DFT results

In experiments on unstrained SiC (24-layer polytype, R3m), the volume is 10.37 Å³/atom (diffraction). When SiC (silicon carbide) [Cmmm] (under biaxial strain of +1.6% in the (001) plane) is calculated with HSE06+D3(BJ), the cell volume per atom is 14.5 Å^3/atom. When Ca2GaIrN [P4/mmm] is calculated with MACE-MPA-0 (machine-learned potential), the cell volume per atom is 19.6 Å^3/atom. In experiments on HgSe (F-43m), the volume is 28.07 Å³/atom (diffraction). When HgSe (mercury selenide) [R3m] is calculated with PBEsol, the cell volume per atom is 28.9 Å^3/atom. When AuHfNi4 [F-43m] is calculated with vdW-DF-C09, the cell volume per atom is 12.7 Å^3/atom. When PPb [R3m] is calculated with optB88-vdW, the cell volume per atom is 30.4 Å^3/atom. When AsGe2Ti3Zr3 [P-62m] (under biaxial strain of +2% in the (0001) plane) is calculated with PBEsol, the cell volume per atom is 17.8 Å^3/atom. When ordered In0.25Ga0.5Al0.25As [Pmm2] (under biaxial strain of +2.4% in the (100) plane) is calculated with HSE06, the cell volume per atom is 25.1 Å^3/atom. When MoNbTa2 [F-43m] is calculated with SCAN+rVV10, the cell volume per atom is 16.9 Å^3/atom. When Ba2Lu2O5 [P4/mmm] (under biaxial strain of +1.5% in the (001) plane) is calculated with MACE-MPA-0 (machine-learned potential), the cell volume per atom is 17.9 Å^3/atom. In experiments on unstrained CaNb2O6 (Pbcn), the volume is 12.41 Å³/atom (diffraction). When CaNb2O6 (calcium metaniobate) [C2/m] (under biaxial strain of +1% in the (001) plane) is calculated with HSE06, the cell volume per atom is 13.9 Å^3/atom. We ran rigid-ion Morse (force field) on ordered Sn0.75Si0.25O2 [R-3] and found that its cell volume per atom is 10.3 Å^3/atom. When TiPt2 [Cmcm] is calculated with r2SCAN, the cell volume per atom is 15.4 Å^3/atom. We ran PBEsol on ordered CuIn0.5Ga0.5O2 [Pnnm] and found that its cell volume per atom is 12.2 Å^3/atom. When pyrochlore lutetium titanate is calculated with PET-OMat-S (machine-learned potential), the cell volume per atom is 11.5 Å^3/atom. When ordered Sn0.25Si0.5Ge0.25 [Cm] is calculated with PET-MAD-S 1.6 (machine-learned potential), the cell volume per atom is 24.2 Å^3/atom. In the lab, BaGe2 (I41/amd) shows a volume of 27.76 Å³/atom (diffraction). When ThSi2-type BaGe2 [I41/amd] is calculated with PET-MAD-S 1.6 (machine-learned potential), the cell volume per atom is 28.0 Å^3/atom.